Calculated properties

Task: estimate the GLLB-SC result for CdBeSSe (#156) (-1.5% biaxial strain parallel to (0001)).
Answer: mean electron effective mass 0.20 m_e

Task: estimate the PBE+D2 result for ScAl2N3 (scandium aluminum nitride) (#156) (uniaxial ε_[0001] = +3%, ε⊥ = 0).
Answer: mean electron effective mass 1.32 m_e

Task: estimate the GFN1-xTB (tight binding) result for Cu4I3Cl (P-43m).
Answer: mean electron effective mass 0.22 m_e

Q: What does PBEsol give for Tl2CdCl4 (thallium cadmium chloride) (#139)?
A: The mean electron effective mass is 0.36 m_e.

Q: What does PBE give for antifluorite lithium sulfide?
A: The mean electron effective mass is 0.40 m_e.

Q: What does GLLB-SC give for ordered Sn0.5Si0.5O2 (#82) (under uniaxial strain of -3.6% in the [001] direction)?
A: The mean electron effective mass is 0.68 m_e.

Task: estimate the r2SCAN+D3(BJ) result for ordered Mg0.5Zn0.5O (#187) (-2% biaxial strain parallel to (0001)).
Answer: mean electron effective mass 0.28 m_e

Q: What does PW91 give for cristobalite-type boron phosphate?
A: The mean electron effective mass is 0.58 m_e.

Task: estimate the LDA result for K4BrF3 (Pm-3m).
Answer: mean electron effective mass 0.49 m_e

Q: What does r2SCAN give for zinc-blende aluminum phosphide (+1% biaxial strain parallel to (001)) (remark: doubtful: the result may have an error that comes from the set-up or the analysis)?
A: The mean electron effective mass is 0.34 m_e.

Task: estimate the LDA result for ceria (CeO2) (Fm-3m) (at 10 GPa) (remark: doubtful).
Answer: mean electron effective mass 3.00 m_e

Q: What does r2SCAN give for ordered Sc0.5In0.5N (#166)?
A: The mean electron effective mass is 0.72 m_e.

Q: What does PBE give for K2MgZnF6 (Fm-3m)?
A: The mean electron effective mass is 0.52 m_e.

Task: estimate the PBEsol result for TiSiC2 (#156) (under uniaxial strain of +2% in the [0001] direction) (remark: doubtful).
Answer: mean electron effective mass 0.29 m_e

Q: What does SCAN give for cubic CsGeBr3 (Pm-3m)?
A: The mean electron effective mass is 0.11 m_e.

Q: What does PBEsol give for ordered In0.5Al0.5P (#115)?
A: The mean electron effective mass is 0.34 m_e.

Q: What does PBEsol give for ordered Sc0.5Ga0.5N (#156) (-1% biaxial strain parallel to (0001))?
A: The mean electron effective mass is 0.23 m_e.

In the lab, BP (F-43m) shows an electron mass of 0.67 m_e (zincblende, 300 K).
Task: estimate the TPSS result for zinc-blende BP (F-43m).
Answer: mean electron effective mass 0.31 m_e

Q: What does r2SCAN give for perovskite potassium zinc fluoride (#221)?
A: The mean electron effective mass is 0.46 m_e.

In the lab, unstrained SiC (zincblende, F-43m) shows an electron mass of 0.31 m_e.
Task: estimate the PBEsol result for β-silicon carbide (+1% biaxial strain parallel to (001)) (remark: doubtful: the result may have an error that comes from the set-up or the analysis).
Answer: mean electron effective mass 0.30 m_e

Q: What does PBE give for zinc-blende beryllium selenide (#216) (-2.25% biaxial strain parallel to (001))?
A: The mean electron effective mass is 0.35 m_e.

Task: estimate the PBEsol result for LiAg3Cl4 (lithium silver chloride) (#221).
Answer: mean electron effective mass 0.27 m_e

Q: What does GLLB-SC give for ordered Sc0.5Al0.5N (#166) (+1.6% (0001) biaxial strain, out-of-plane dimension fixed)?
A: The mean electron effective mass is 0.43 m_e.

In experiments on Cu2O (Pn-3m), the electron mass is 1 m_e (cuprite, single crystal, 1.2 K, magneto-absorption up to 32 T with exciton level fit).
Task: estimate the PBEsol result for cuprous oxide (Cu2O) (#224).
Answer: mean electron effective mass 0.95 m_e